{"formula": "tetragonal intermetallic TiTa2Mo5", "sg": "I4/mmm, tetragonal", "case": "-1.6% uniaxial strain along [110]", "xc": "DFT-PBEsol", "mean atomic volume [Å^3/atom]": 15.7}
{"formula": "β-W", "case": "+1% uniaxial strain along [111]", "xc": "LAK", "remark": "doubtful: the k-mesh, or the interpolation on it, may be too coarse", "average DOS within approximately ±0.2 eV of the Fermi level [states/eV per atom]": 0.293}
{"formula": "hexagonal zirconium silicide ZrSi2", "sg": "P6_422, hexagonal", "measured": "ZrSi2 (Cmcm): volume 16.71 Å³/atom (diffraction)", "xc": "DFT-r2SCAN", "mean atomic volume [Å^3/atom]": 16.6}
{"formula": "trigonal InAl5P2As4", "sg": "P3m1, trigonal", "case": "at 0.5 GPa", "xc": "DFT-r2SCAN", "calculated smallest direct gap [eV]": 1.671}
{"formula": "tetragonal indium nitride InN", "sg": "P4_2/mnm, tetragonal", "measured": "InN (P63mc): formation enthalpy -4.2 kcal/mol, or -0.0911 eV/atom (298 K)", "xc": "PET-OMat-S (machine-learned potential)", "heat of formation [eV/atom]": 0.07}
{"formula": "monoclinic C4H16Cl4FeN2", "sg": "P2_1/c, monoclinic", "case": "at 2 GPa", "xc": "r2SCAN+D3(BJ)", "lowest optical-branch frequency at the BZ center (negative for an imaginary mode) [cm-1]": 34.86}
{"formula": "hexagonal strontium gold arsenide SrAuAs", "sg": "P-6m2, hexagonal", "case": "-1.2% biaxial strain in the (0001) plane", "xc": "LDA (VWN)", "average DOS within approximately ±0.2 eV of the Fermi level [states/eV per atom]": 0.270, "avg. Fermi velocity v_F [10⁵ m/s]": 3.834}
{"formula": "tetragonal intermetallic ZrNi2Cu", "sg": "I4/mmm, tetragonal", "xc": "SevenNet-0 (machine-learned potential)", "heat of formation [eV/atom]": -0.32}
{"formula": "orthorhombic intermetallic MoRu4Al3", "sg": "Pmmm, orthorhombic", "xc": "DFT-r2SCAN", "mean atomic volume [Å^3/atom]": 13.7}
{"formula": "orthorhombic ordered Cd0.6Hg0.4Se", "sg": "Imm2, orthorhombic", "xc": "N12-SX", "calculated energy band gap [eV]": 0.74}
{"formula": "hexagonal ZrMn6AlIn3Sn2", "sg": "P-6m2, hexagonal", "case": "spins alternating (0001) planes", "xc": "DFT-PBEsol", "net spin moment [μ_B/atom]": 0.00}
{"formula": "rhombohedral As", "case": "+1.2% biaxial strain in the (0001) plane", "xc": "rev-vdW-DF2", "elastic strain energy [meV per atom]": 2.116, "average in-plane stress (σ_xx + σ_yy)/2 (tensile > 0) [GPa]": 1.460}
{"formula": "orthorhombic GeSnPAs", "sg": "I2_12_12_1, orthorhombic", "xc": "DFT-PBEsol", "mean atomic volume [Å^3/atom]": 22.9}
{"formula": "tetragonal silver indium aluminum selenide Ag3InAl2Se6", "sg": "I-4, tetragonal", "case": "at 6 GPa", "xc": "DFT-PBEsol", "m_h* (harmonic average over directions) [mₑ]": 0.317}
{"formula": "tetragonal intermetallic Pt5PdZn4", "sg": "P4/mmm, tetragonal", "xc": "DFT-r2SCAN", "heat of formation [eV/atom]": -0.52}
{"formula": "perovskite MnTiO3", "measured": "MnTiO3 (trigonal, R-3): ordered moment 4.55 μB (for Mn, 4.2 K)", "xc": "DFT-HSE06", "remark": "not the ground state", "largest atomic spin magnetic moment [Bohr magnetons]": 4.571}
{"formula": "orthorhombic chromium palladium arsenide CrPd3As2", "sg": "Ibam, orthorhombic", "xc": "r2SCAN+rVV10", "average DOS within approximately ±0.4 eV of the Fermi level [states/eV per atom]": 0.464, "spin polarization near the Fermi level [%]": -27.76, "largest atomic spin magnetic moment [Bohr magnetons]": 2.558}
{"formula": "Mn4Se3S", "sg": "P-43m", "case": "on the lattice of Mg4Se3S", "xc": "PBEsol+DMFT", "largest paramagnetic-state d-shell local moment at long times [Bohr magnetons]": 4.507, "largest instantaneous d-electron local moment [Bohr magnetons]": 4.550}
{"formula": "Re5Fe", "sg": "Cmmm", "xc": "DFT-PBEsol", "heat of formation [eV/atom]": 0.07}
{"formula": "cubic lithium zirconium rhodium germanide LiZrRhGe", "sg": "F-43m, cubic", "xc": "vdW-DF-C09", "mean atomic volume [Å^3/atom]": 15.0}
{"formula": "orthorhombic intermetallic MnFe2Al3", "sg": "Cmmm, orthorhombic", "case": "at 8 GPa", "xc": "DFT-PBEsol", "mean atomic volume [Å^3/atom]": 11.4}
{"formula": "ZrV2N", "sg": "Cmmm", "case": "at 5 GPa", "xc": "MGGAC", "average DOS within approximately ±0.2 eV of the Fermi level [states/eV per atom]": 0.865, "avg. Fermi velocity v_F [10⁵ m/s]": 2.239}
{"formula": "orthorhombic Co2PdSiO4", "sg": "Fmm2, orthorhombic", "case": "-3% biaxial strain in the (001) plane", "xc": "DFT-HSE06", "calculated energy band gap [eV]": 1.47}
{"formula": "cubic intermetallic Ti2MoCu", "sg": "Fm-3m, cubic", "xc": "PET-OMat-S (machine-learned potential)", "modulus of rigidity (Hill average) [GPa]": 54.62, "Young's modulus E in the Hill approximation [GPa]": 145.5, "single-crystal elastic constant C11 [GPa]": 209.9, "single-crystal elastic constant C12 [GPa]": 111.7, "single-crystal elastic constant C44 [GPa]": 58.65, "Poisson's ratio (Voigt–Reuss–Hill average)": 0.332}